Computed values

La4Ni3Ru (space group Pmm2) | r²SCAN | elastic constant (C11) 87.7 GPa | elastic constant (C12) 55.3 GPa | elastic constant (C13) 40.2 GPa | elastic constant (C22) 71.3 GPa | elastic constant (C23) 59.7 GPa | elastic constant (C33) 58.3 GPa
tetragonal C8H24N4P4 (space group #88) | r²SCAN+rVV10 | electron density of states mass 0.64 m_e | effective density of conduction states at 300 K 1.3e+19 per cm³ | distance to the next conduction band 0.69 eV | hole mass 5.0 m_e | hole density of states mass 5.8 m_e | effective density of valence states at 300 K 3.5e+20 per cm³
orthorhombic ZnTe5 (space group #65) | r²SCAN+rVV10 | unscreened plasma energy of free electrons 5.06 eV | least unscreened plasma energy over polarisations 3.09 eV | lowest plasmon 16.68 eV | plasmonic quality −ε1/ε2 at 633 nm 1.3 | sunlight absorbed by an opaque piece 26 % | daylight through a 10 nm film 27 %
SrLaCu3 (space group Cmcm) | r²SCAN | mean Bader charge (Sr) 1.16 e | mean Bader charge (La) 1.44 e | mean Bader charge (Cu) -0.87 e
orthorhombic Cu2OF2 (space group #70) | HSE | sizes of the largest moments within atomic spheres (Cu) 0.76 μB | sizes of the largest moments within atomic spheres (F) 0.11 μB
rhombohedral CeZnF6 (space group #148) | HSE | theoretical least direct gap 4.54 eV | theoretical band gap with spin-orbit coupling 4.40 eV | theoretical least direct gap with spin-orbit coupling 4.40 eV
Rb3Na2PuF9 (space group P-3m1) | r²SCAN+U | site moments (Pu) 3.50 μB
hexagonal NaU3O8 (space group #189) | r²SCAN+U | sizes of spin moments (with spin-orbit coupling, U) 0.84 μB
orthorhombic La2Rh4Bi3 (space group #64) | r²SCAN | volume 22.0 Å³ per atom
trigonal CaBiInCl6 (space group #163) | r²SCAN+rVV10 | mean Bader charge (Ca) 1.60 e | mean Bader charge (Bi) 1.76 e | mean Bader charge (In) 0.85 e | mean Bader charge (Cl) -0.70 e
cubic VMnFeAl (space group #216) | r²SCAN | magnetisation 0.89 T | spin polarisation at Fermi level -24 %; vs experiment: saturation moment per atom = 0.21 μB (quaternary Heusler with Fe/Mn disorder, 3 K, isothermal magnetization)
BaTm2CuO5 (space group Pnma) | r²SCAN+U | formation energy -3.15 eV per atom